Simulation summary

Formula, Space group, Case, Theory, Result, observed
ordered Sn0.5Si0.5O2, Cmmm, +2% uniaxial strain along [001], hybrid DFT (HSE06), theoretical minimum direct band gap 4.005 eV, -
BaCdCO3F2, P6_3/m, -, HSE03, theoretical minimum direct band gap 5.276 eV, -
scheelite-type LuVO4, I41/a, at 10 GPa, hybrid DFT (HSE06), theoretical minimum direct band gap 4.365 eV, LuVO4 (I41/amd) at ambient pressure: band gap 3.76 eV (optical absorption)
Zn5Se3STe, Cm, +1% biaxial strain in the (001) plane, hybrid DFT (HSE06), theoretical minimum direct band gap 2.019 eV, -
B2NP, Pmn21, -, LDA (VWN), theoretical minimum direct band gap 0.725 eV, -
LiICl2, P63/mmc, -, revM11, theoretical minimum direct band gap 7.171 eV, -
CaCdAsH, P6_3mc, -, GW (G0W0 from HSE06), theoretical minimum direct band gap 2.324 eV, -
Cu2Sc2STe3, C2, "+1.5% biaxial strain in the (100) plane, other dimensions held", hybrid DFT (HSE06), theoretical minimum direct band gap 1.175 eV; strain energy per atom 3.772 meV per atom; direction-averaged in-plane stress σip (positive for tension) 1.630 GPa, -